First-principles data

Formula	Symmetry	Method	Result	measured
ordered SnTe₀.₈Se₀.₂	I4/mmm, tetragonal	DFT-HSE06	calculated E_gap with SO coupling 0.11 eV	-
C10H16MoN6	P-1	r²SCAN+rVV10	electron effective mass 1.90 m0	-
K₃H₂At₃	P1̄, triclinic	r²SCAN + SOC	spin splitting of the valence band 0.00 meV; k-linear spin-splitting coefficient of the valence band 0.00 eV Å; conduction-band spin splitting 0.00 meV; spin-splitting parameter α of the conduction band 0.00 eV Å	-
K2(O2)F2	P21/c	DFT-r2SCAN	hole effective mass along the b axis 3.4 m0; effective mass of holes in the c direction 3.4 m0	-
Hf₂CoRh	Fm3̄m, cubic	DFT-r2SCAN	nearest-neighbour Hf–Co distance 2.79 Å; nearest-neighbour Hf–Rh distance 2.79 Å	-
TiFeSi	Pnma, orthorhombic	DFT-r2SCAN	electric field gradient Vzz at Si -0.28 ×10²¹ V/m²; asymmetry parameter η of the Si EFG tensor 0.67	-
HfTiSnO₆	P4₂nm, tetragonal	DFT-r2SCAN	rate of change of the band gap with pressure 14.6 meV/GPa; calculated bandgap volume deformation potential αV -3.20 eV; calculated dE_g^dir/d ln V -3.20 eV; modulus of hydrostatic compression 219 GPa	-
Cs₄FeSbCl₁₂	P4/mmm, tetragonal	r²SCAN+U+rVV10	V/N 29.6 Å³/atom	-
HfCr₂Pt₉	P4/mmm, tetragonal	DFT-r2SCAN	mean net atomic charge of Hf from Bader analysis 2.00 e; mean net atomic charge of Cr from Bader analysis 1.17 e; mean net atomic charge of Pt from Bader analysis -0.48 e	-
Rb₂SrNb₆Cl₁₈	R3̄, rhombohedral	r²SCAN+rVV10	hull distance 0.0 meV/atom; cohesive energy per atom 4.41 eV atom⁻¹; ρ 3.69 g/cm^3	-
Mg₃Ru₂RhSn₃	P6̄2m, hexagonal	DFT-r2SCAN	V/N 17.5 Å³/atom	-
Cs₂RbPbF₆	R3̄m, rhombohedral	DFT-r2SCAN	formation energy -2.69 eV atom⁻¹	-
Ti₂VGa	Ama2, orthorhombic	DFT-r2SCAN	3d orbital population per Ti atom (occupied states) 2.9; DOS-weighted average of E − EF over occupied Ti 3d states -1.45 eV; 3d orbital population per V atom (occupied states) 3.9; DOS-weighted average of E − EF over occupied V 3d states -1.50 eV; 4s orbital population per Ga atom (occupied states) 1.2; DOS-weighted average of E − EF over occupied Ga 4s states -7.11 eV	-
Cs2TlMn2Cl7	I4/mmm	DFT-HSE06	largest magnitude of the magnetisation integrated over one Mn-centred atomic sphere 4.46 μ_B	-
Rb₂Pu₃VO₁₂	C2/m, monoclinic	r²SCAN+U	VBM offset between the two spin channels 0.35 eV; energy separation between the spin-up and spin-down conduction band minima 0.68 eV	-
CdAsSe₂Cl	C2/m, monoclinic	r²SCAN+rVV10	calculated direct band gap 1.13 eV	-
MgAg₂Sb	I4/mmm, tetragonal	DFT-r2SCAN	plasma energy ħω_p 5.76 eV; root-mean-square Fermi velocity 10.2 ×10⁵ m/s; bulk resistivity × electron mean free path 16.1 ×10⁻¹⁶ Ω m²; ωp,min 4.98 eV; max. plasma freq. 7.06 eV; electrical resistivity times electron mean free path (ρ·λ) for transport along the best axis 11.6 ×10⁻¹⁶ Ω m²	-
Mn₄SnSb₃	P6̄m2, hexagonal	DFT-r2SCAN	modulus of rigidity (G) 34.7 GPa; Young's modulus E 85.9 GPa; negative ratio of transverse to axial strain 0.24; ρ 6.82 g/cm^3; modulus of hydrostatic compression 54.0 GPa; universal anisotropy factor AU 0.61	-
RbNaInCl₃	P2₁/m, monoclinic	r²SCAN+rVV10	formation energy -1.74 eV atom⁻¹	-
Sr₂Pt₃InSi₄	P4̄m2, tetragonal	DFT-r2SCAN	g(EF) 0.35 per eV per atom	-
MgPd12Ag3	P4/mmm	DFT-r2SCAN	unscreened Drude ħω_p 5.67 eV; minimum unscreened ħω_p over polarizations 5.60 eV; lowest bulk plasmon energy 7.23 eV; −ε′/ε″ (633 nm) 0.61; fraction of incident sunlight absorbed by an opaque specimen 30 %; visible light transmittance of a 10 nm film 26 %	-
Nb₄NiP	P4/mcc, tetragonal	DFT-r2SCAN	imaginary part of the dielectric constant due to interband transitions at 3 eV 17; imaginary part of the dielectric constant due to interband transitions at 5 eV 11	-
Na₁₄Al₄O₁₃	P2₁/c, monoclinic	DFT-r2SCAN	V/N 13.3 Å³/atom	volume = 13.51 Å³/atom (diffraction)
Fe₂V₄O₁₃	P2₁/c, monoclinic	DFT-HSE06	calculated E_gap 3.56 eV	-